{"compound": "rocksalt tantalum carbide", "space_group": "Fm-3m", "system": "-1% uniaxial strain along [111]", "method": "PET-OMat-S (machine-learned potential)", "E(ε) − E(0) [meV per atom]": 1.158, "uniaxial stress (+ tensile, − compressive) [GPa]": -3.473}
{"compound": "2H-WSSe", "space_group": "P6_3mc", "method": "PBE+D3(BJ)", "total (electronic + ionic) dielectric constant": 13}
{"compound": "In3Ga3P4Sb2", "space_group": "Cm", "method": "r2SCANh", "computed bandgap energy [eV]": 1.1}
{"compound": "Ti2HfBa3O9", "space_group": "Amm2", "method": "DFT (PBEsol)", "cell volume per atom [A^3/atom]": 13}
{"compound": "MoSSe", "system": "sheet", "method": "DFT (PBEsol)", "directionally averaged hole effective mass (harmonic mean) [m0]": 0.653}
{"compound": "Al2O3", "space_group": "R3m", "system": "+1.5% biaxial strain in the (0001) plane, other dimensions held", "method": "HSE06@PBE", "computed bandgap energy [eV]": 5.7, "measured": "unstrained Al2O3 (phase not stated): band gap 8.7 eV (approximate value)"}
{"compound": "Al2AsSb", "space_group": "R3m", "system": "+1.6% biaxial strain in the (0001) plane, other dimensions held", "method": "PET-OMat-S+D3(BJ) (machine-learned potential)", "softest optical mode frequency at q = 0 (negative if unstable) [1/cm]": 57.17}
{"compound": "SnGeSeTe", "space_group": "Pmm2", "method": "PET-MAD-S 1.6 (machine-learned potential)", "remark": "without LO-TO splitting", "highest phonon wavenumber at q = 0 (without LO–TO splitting) [1/cm]": 170}
{"compound": "rutile (titanium dioxide)", "system": "-3% biaxial strain in the (110) plane", "method": "PET-MAD-S 1.6 (machine-learned potential)", "cell volume per atom [A^3/atom]": 10, "measured": "unstrained TiO2 (P42/mnm): volume 10.41 Å³/atom (diffraction)"}
{"compound": "MoTiHf2Si4", "space_group": "Pmmm", "system": "at 16 GPa", "method": "DFT (r2SCAN)", "a [Å]": 3.598, "lattice parameter b [Å]": 4.320, "cell length c [Å]": 7.394, "density [g/cm3]": 8.858, "average nearest-neighbour interatomic distance [Å]": 2.548, "d_min(Mo–first shell) [Å]": 2.526}
{"compound": "CoFeB2", "space_group": "Pmn2_1", "system": "-1% biaxial strain in the (010) plane", "method": "DFT (PBE)", "a [Å]": 2.961, "lattice parameter b [Å]": 5.381, "cell length c [Å]": 3.919, "density [g/cm3]": 7.254, "average nearest-neighbour interatomic distance [Å]": 1.950, "d_min(Fe–first shell) [Å]": 2.120}
{"compound": "In4Ag3", "space_group": "Amm2", "method": "MS2", "remark": "doubtful: it includes the strain energy of another functional's geometry", "formation energy from the elements [eV atom⁻¹]": 0.0}
{"compound": "NiCuAl", "space_group": "Cm", "system": "+1.2% uniaxial strain along [001]", "method": "EAM (force field)", "remark": "doubtful: it relaxed to a cell whose proportions differ from the given one's by over 8%", "cell volume per atom [A^3/atom]": 13}
{"compound": "GaAlIn2O6", "space_group": "R3", "system": "-3% biaxial strain in the (0001) plane", "method": "SevenNet-0 (machine-learned potential)", "E(ε) − E(0) [meV per atom]": 23.53, "⟨σ_∥⟩ (tension positive) [GPa]": -11.65}
{"compound": "Cd3ZnS4", "space_group": "Cm", "system": "-2.4% uniaxial strain along [100]", "method": "DFT (r2SCAN)", "conduction-band effective mass [m0]": 0.17}
{"compound": "TiMoS5", "space_group": "Pm", "method": "DFT (PBEsol)", "remark": "doubtful: it includes the strain energy of another functional's geometry", "formation energy from the elements [eV atom⁻¹]": -0.5}